{"formula": "KAlC₂O₆", "sg": "R3̄", "xc": "PBEsol", "remark": "without LO-TO splitting", "highest zone-center phonon frequency [cm-1]": 1436}
{"formula": "RbCdCl3", "sg": "P63/mmc", "case": "-0.75% biaxial strain in the (10-10) plane", "xc": "HSE06", "remark": "without LO-TO splitting", "highest zone-center phonon frequency [cm-1]": 253}
{"formula": "Ga₃BP₄", "sg": "P4̄m2", "case": "(001) biaxial strain, ε∥ = +2.25%, ε⊥ = 0", "xc": "r2SCAN", "remark": "without LO-TO splitting", "highest zone-center phonon frequency [cm-1]": 622}
{"formula": "NiAgIn₄", "sg": "P4/mmm", "xc": "HSE06", "remark": "without LO-TO splitting", "highest zone-center phonon frequency [cm-1]": 184}
{"formula": "Ge₃C", "sg": "P6₃mc", "xc": "PBEsol", "remark": "without LO-TO splitting", "highest zone-center phonon frequency [cm-1]": 615}
{"formula": "ordered Ge₀.₄Sn₀.₆", "sg": "R3m", "case": "(0001)-plane biaxial strain: +4.5%", "xc": "PET-OMAD-S (machine-learned potential)", "remark": "without LO-TO splitting", "highest zone-center phonon frequency [cm-1]": 210}
{"formula": "La3O4At", "sg": "P4/mmm", "xc": "PBEsol", "remark": "without LO-TO splitting", "highest zone-center phonon frequency [cm-1]": 505}
{"formula": "SrCaNBr", "sg": "P3̄m1", "xc": "LDA", "remark": "without LO-TO splitting", "highest zone-center phonon frequency [cm-1]": 491}
{"formula": "thallium cobalt trichloride", "sg": "P6₃/mmc", "case": "(101̄0)-plane biaxial strain: -2.4%", "xc": "PET-OMat-S (machine-learned potential)", "remark": "without LO-TO splitting", "highest zone-center phonon frequency [cm-1]": 260}
{"formula": "Zr8Fe3Ge", "sg": "P422", "xc": "PBEsol", "remark": "without LO-TO splitting", "highest zone-center phonon frequency [cm-1]": 243}
{"formula": "In₂GaAlP₄", "sg": "Pmm2", "xc": "PBEsol", "remark": "without LO-TO splitting", "highest zone-center phonon frequency [cm-1]": 422}
{"formula": "Ag₂PdS₂", "sg": "Cmc2₁", "case": "at the lattice parameters of Na₂PdS₂", "xc": "PBEsol", "remark": "without LO-TO splitting", "highest zone-center phonon frequency [cm-1]": 319}
{"formula": "K₂RhO₂F", "sg": "P3̄m1", "xc": "PET-OMat-S (machine-learned potential)", "remark": "without LO-TO splitting", "highest zone-center phonon frequency [cm-1]": 487}
{"formula": "Pb₂CdSnTe₄", "sg": "R3̄m", "xc": "r2SCAN", "remark": "without LO-TO splitting", "highest zone-center phonon frequency [cm-1]": 129}
{"formula": "ordered Mg₀.₂₅Zn₀.₇₅O", "sg": "Amm2", "xc": "r2SCAN", "remark": "without LO-TO splitting", "highest zone-center phonon frequency [cm-1]": 594}
{"formula": "niobium disulfide", "sg": "R3̄m", "case": "(0001)-plane biaxial strain: -0.5%", "xc": "r2SCAN+D3(BJ)", "remark": "without LO-TO splitting", "highest zone-center phonon frequency [cm-1]": 406, "experiment": "unstrained NbS2 (3-layer polytype, R3m): highest zone-centre phonon 450 cm⁻¹ (Raman spectroscopy)"}